HSE06 predicts that GeHfNZr (#187) (at the lattice parameters of HfZrSnN) has a theoretical band gap of 0.00 eV.
HSEsol gives Ti2Pt3 (C2/m) a theoretical band gap of 0.00 eV.
DD-RSH-CAM predicts that double perovskite Ba2ScTaO6 (Fm-3m) has a theoretical band gap of 5.89 eV. In experiments on Ba2ScTaO6 (Fm-3m), the band gap is 4.66 eV (powder, diffuse reflectance).
HSE06 predicts that As2LuP (#6) (remark: doubtful) has a theoretical band gap of 0.23 eV.
HSE06 predicts that Cs5F4FrH2 (#12) has a theoretical band gap of 4.13 eV.
HSE06 predicts that cesium lead tribromide (#140) ((110) in-plane biaxial strain of -0.8%) has a theoretical band gap of 2.47 eV.
HISS gives Br4Cl2Rb2Sn (#12) a theoretical band gap of 3.18 eV.
HSE06 gives AlAs2Ga (#25) a theoretical band gap of 2.01 eV.
optB86b-vdW gives Cu2CdSiSTeSe2 (Cm) a theoretical band gap of 0.48 eV.
HISS predicts that GeHfMo (#62) ((010) in-plane biaxial strain of -1%) has a theoretical band gap of 0.00 eV.
DD-RSH-CAM predicts that mercury(II) molybdate (#15) ((100) in-plane biaxial strain of -1.2%) has a theoretical band gap of 4.43 eV.
LAK predicts that Br6LuRb3 (#148) has a theoretical band gap of 4.87 eV.
HSE06 gives chalcopyrite magnesium germanium arsenide (under an applied pressure of 4.5 GPa) a theoretical band gap of 1.72 eV.
PBE0+SOC predicts that Ca3BeN2O (P4/mmm) has a theoretical band gap of 2.97 eV.
DD-RSH-CAM predicts that Ca2HgF6 (Immm) (+2.4% biaxial strain in the (001) plane) has a theoretical band gap of 8.65 eV.
RS-DDH predicts that CdCl8HgPdRb2 (#8) has a theoretical band gap of 4.59 eV.